DFT results

## Mg$_4$Se$_3$S [R3m, no. 160]
a hybrid's calculation of manganese's light (HSE06 ΔSCF on r2SCAN+U's structure, scaled to measurement) results
energy of Mn²⁺'s emission: 2.22 eV